1. NiWO4 [P2/c]: GGA-PBEsol Ni spin magnetic moment ms 1.43 Bohr magnetons [measured: ordered moment = 2.25 μB (for Ni, by neutron diffraction, on a single crystal)]
2. TiRh [#123]: rev-vdW-DF2 cell parameter a 2.940 Å, unit cell dimension c 3.400 Å [measured: a = 4.173 Å (CuAu type)]
3. CsGeI₃ (cesium triiodogermanate) [#160], geometry from r2SCAN plus rVV10 nonlocal correlation: CAM-B3LYP calculated lowest direct bandgap 3.42 eV [measured: band gap = 1.6 eV]
4. tetragonal thallium monoselenide [#140]: vdW-DF2 longitudinal velocity of sound 2.12 km/s, transverse speed of sound 1.09 km/s, characteristic Debye temperature Θ 111 K [measured: Debye temperature = 180 K (tetragonal)]
5. L10 iron platinum: GGA-PBE cell parameter a 2.729 Å, unit cell dimension c 3.764 Å [measured: a = 2.72, c = 3.72 Å (tetragonal, primitive tetragonal cell, X-ray powder diffraction)]
6. monoclinic tungsten(IV) oxide: PBE0 average volume per atom 11.0 Å³ per atom [measured: volume = 11.09 Å³/atom (diffraction)]
7. KCu₄AsS₄ [#4]: HSE average volume per atom 20.0 Å³ per atom [measured: volume = 19.65 Å³/atom (293 K, diffraction)]
8. Ag₆Mo₁₀O₃₃ [#2]: HSEsol (remark: it relaxed far from the starting structure) cell parameter a 7.450 Å, unit-cell parameter b 8.562 Å, unit cell dimension c 11.297 Å, angle between the b and c axes 77.78 °, lattice angle β 76.20 °, unit cell angle ∠(a, b) 72.97 °
9. CsCl-type LuPd [Pm-3m]: vdW-DF-cx total magnetic moment per atom 0.00 μ_B/atom
10. monoclinic copper germanium sulphide: r²SCANh calculated lowest direct bandgap 1.17 eV [measured: band gap = 1.65 eV (powder, 295 K, quantum-efficiency edge)]
11. AlVTe₂O₈ [#14]: r²SCAN cell parameter a 8.002 Å, unit-cell parameter b 4.821 Å, unit cell dimension c 17.649 Å, lattice angle β 112.85 ° [measured: a = 7.935 Å (298 K, X-ray diffraction, on the paper's own axes)]
12. MgAl2O4 spinel [Fd-3m], on the r2SCAN structure: CAM-B3LYP calculated Eg 10.57 eV
13. K₂EuSiSe₅ [#14]: vdW-DF3-opt2 (remark: in its own antiferromagnetic order) total magnetic moment per atom 0.00 μ_B/atom
14. Ca(OH)₂ (calcium dihydroxide) [#164]: PBE0 (remark: the highest of several in any direction) LO(Γ) frequency 3883 cm^-1
15. hexagonal perovskite Ba₅Ta₄O₁₅, using the r²SCAN-relaxed structure: G0W0@PBE calculated Eg 4.92 eV [measured: band gap = 3.9 eV (layered perovskite type, powder)]
16. antigorite m = 17 (Mg₄₈Si₃₄O₈₅(OH)₆₂): DFT-LDA calculated lowest direct bandgap 4.27 eV
17. PrNi₅ [#191]: vdW-DF3-opt2 cell parameter a 4.945 Å, unit cell dimension c 3.940 Å [measured: a = 4.957, c = 3.976 Å (CaCu5 type)]
18. YVO₄ (yttrium vanadate) [#141]: HSEsol (remark: without LO-TO splitting) top zone-centre optical mode 954 cm^-1 [measured: highest zone-centre phonon = 891 cm⁻¹ (powder, FT-Raman)]
19. ScAg₂ [#139]: GGA-PBEsol cell parameter a 3.504 Å, unit cell dimension c 8.805 Å [measured: a = 3.519, c = 8.992 Å (MoSi2 type)]
20. alpha-MoO3 [Pnma]: r²SCAN heat of formation -2.05 eV atom⁻¹ [measured: formation enthalpy = -180 kcal/mol]
21. defect chalcopyrite mercury selenogallate: HSE calculated Eg 1.86 eV [measured: band gap = 1.95 eV (defect chalcopyrite, 298 K)]
22. galenobismutite (PbBi₂S₄): rVV10 cell parameter a 11.921 Å, unit-cell parameter b 4.144 Å, unit cell dimension c 14.771 Å [measured: a = 11.742, b = 4.081, c = 14.522 Å (diffraction, on the paper's own axes)]
23. EuCdGeSe₄ [#40]: PBE0 calculated Eg 2.59 eV [measured: band gap = 2.25 eV (orthorhombic)]
24. CsLiSO₄ (lithium caesium sulphate) [#62]: HSEsol average volume per atom 15.8 Å³ per atom [measured: volume = 16.19 Å³/atom (diffraction)]